First-principles data

Q: What does HSE06 give for HgAu2O4 in I41/a?
A: The calculated band gap E_g is 2.12 eV.

Task: estimate the HSE06 result for CsNbWO6 in Cc.
Answer: calculated band gap E_g 4.56 eV
When CsNbWO6 (alloy, Fd-3m) is measured, the band gap is 3.5 eV (diffuse reflectance).

Task: estimate the r2SCAN+rVV10 result for Ba2AlH7 in C2/c.
Answer: calculated band gap E_g 3.42 eV

Task: estimate the GW (G0W0 from r2SCAN) result for KNaNb2O6 in Pmc21.
Answer: calculated band gap E_g 3.79 eV

Task: estimate the G0W0 with spin-orbit coupling result for NaInI4 in I-4.
Answer: calculated band gap E_g 4.38 eV

Task: estimate the HSE06 result for ZnBe3Te4 in P-43m.
Answer: calculated band gap E_g 2.65 eV

Q: What does r2SCAN give for CsLiZrS3 in Cmcm?
A: The calculated band gap E_g is 1.66 eV.

Task: estimate the HSE06 result for BaBiAuO2 in Cmcm.
Answer: calculated band gap E_g 2.17 eV